1. rhombohedral LaAlO3, Ga_Al, 1 of 8 replaced: r²SCAN lattice parameter a 5.390 Å, cell parameter along the c axis 13.14 Å, mean dopant-site bond length (CN = 6) 1.956 Å, ΔV/V (per-atom volumes) 1.048 %
2. α-ZrI2 in P2_1/m: HSE06+D3 lattice parameter a 6.842 Å, length of lattice vector b 3.718 Å, cell parameter along the c axis 15.35 Å, crystallographic density Dx 5.895 g/cm3, mean nearest-neighbour (NN) spacing 2.914 Å, interaxial angle β in the conventional cell 95.34 degrees [expt.: a = 6.821, b = 3.741, c = 14.937 Å (X-ray diffraction, on the paper's own axes)]
3. Ba2Pd3Ga4Sn in C222: r²SCAN lattice parameter a 6.365 Å, length of lattice vector b 6.368 Å, cell parameter along the c axis 10.98 Å
4. Rb2BaCd2Se4 in C2/m: HSE lattice parameter a 17.39 Å, length of lattice vector b 4.490 Å, cell parameter along the c axis 8.617 Å, crystallographic density Dx 4.528 g/cm3, mean nearest-neighbour (NN) spacing 2.922 Å, interaxial angle β in the conventional cell 112.3 degrees
5. Hf2RhAl3 in R-3m, Ge_Al, 16.7% Ge substitution: r²SCAN lattice parameter a 5.248 Å, cell parameter along the c axis 12.48 Å, mean dopant-site bond length (CN = 6) 2.618 Å, ΔV/V (per-atom volumes) -0.618 %
6. TiPtSi in Pnma, Mn_Pt, 1 of 8 replaced: r²SCAN lattice parameter a 6.330 Å, length of lattice vector b 3.789 Å, cell parameter along the c axis 7.359 Å, mean dopant-site bond length (CN = 12) 2.724 Å, ΔV/V (per-atom volumes) -0.481 %
7. CdHg2Se3 in Cc: r²SCAN lattice parameter a 7.552 Å, length of lattice vector b 13.08 Å, cell parameter along the c axis 7.558 Å, crystallographic density Dx 7.084 g/cm3, mean nearest-neighbour (NN) spacing 2.663 Å, interaxial angle β in the conventional cell 109.5 degrees
8. La2Ir4GeAs3 in P-4m2: r²SCAN lattice parameter a 4.285 Å, cell parameter along the c axis 10.14 Å
9. MgZn2O3 in P3m1: r²SCAN lattice parameter a 3.250 Å, cell parameter along the c axis 15.49 Å
10. W3MoSe7Te in Pm, S_Se (site 5 of 7), 1 of 28 replaced: r²SCAN+D3(BJ) lattice parameter a 5.748 Å, length of lattice vector b 3.324 Å, cell parameter along the c axis 13.24 Å, mean dopant-site bond length (CN = 3) 2.411 Å, ΔV/V (per-atom volumes) -0.371 %
11. Ba2FeTaO6 in P4/mmm, N substituting for O (next to 2 Ta), 1 in 24: GGA-PBEsol (remark: not the ground state) lattice parameter a 3.995 Å, cell parameter along the c axis 8.139 Å, mean dopant-site bond length (CN = 2) 1.952 Å, ΔV/V (per-atom volumes) -0.788 %
12. Na2GeS3 in P2_1/c: r²SCAN lattice parameter a 6.878 Å, length of lattice vector b 15.35 Å, cell parameter along the c axis 5.818 Å, interaxial angle β in the conventional cell 113.6 degrees
13. ScS3 in P2_1/m: r²SCAN+D3(BJ) lattice parameter a 3.510 Å, length of lattice vector b 3.525 Å, cell parameter along the c axis 11.35 Å, crystallographic density Dx 3.379 g/cm3, mean nearest-neighbour (NN) spacing 2.548 Å, average distance from S to its 5 nearest neighbors 2.578 Å
14. GeSi15 in Pmm2: GGA-PBEsol lattice parameter a 3.855 Å, length of lattice vector b 7.712 Å, cell parameter along the c axis 10.87 Å